We ran HISS on a NiNb8(100) slab (space group I4/mmm, no. 139) (film 19.1 angstroms in thickness) (remark: doubtful: it includes the strain energy of another functional's geometry) and found that its surface energy per unit area is 2.8 J/m^2. We ran rMS-RPBEl on a (100) film of SrO2 (about 10 Å thick, with Se for the outermost O) and found that its calculated minimum vertical band gap is 1.993 eV. When a sulfur-on-phosphorus substitution (next to 6 Hf and 3 Os) in OsHfP (space group P31m, no. 157) (1 in every 9 substituted) is calculated with DFT (r2SCAN), the ΔE_sub is 1.3 eV. We ran Stillinger-Weber (force field) on Cd3Zn3S2SeTe3 (space group Cm, no. 8) and found that its bulk modulus K is 62 GPa. We ran DFT-PBEsol on Ta2CrZrC4 (space group C2/m, no. 12) (remark: doubtful: it relaxed to a cell whose proportions differ from the given one's by over 8%) and found that its N(E) within ~0.4 eV of EF is 0.355 states/eV per atom, its near-EF spin polarization is 13.05 % and its largest local spin magnetic moment μ_spin is 1.848 Bohr magnetons. We ran hybrid DFT (HSE06) on a copper-on-vanadium substitution in A15 V3Ge (space group Pm-3n, no. 223) (1 in every 24 substituted) and found that its ΔE_sub is 0.7 eV. We ran DFT-PBEsol on Ta (space group Fd-3m, no. 227) and found that its average volume per atom is 18 Å³ per atom. As measured, Ta (P-421m) has a volume of 18.41 Å³/atom (diffraction). We ran LDA+U on ilmenite TiCdO3 (space group R-3, no. 148) and found that its calculated bandgap is 3.1 eV. In the lab, TiCdO3 (R-3) shows a band gap of 3.98 eV (film, 125.07 nm, UV-Vis transmission).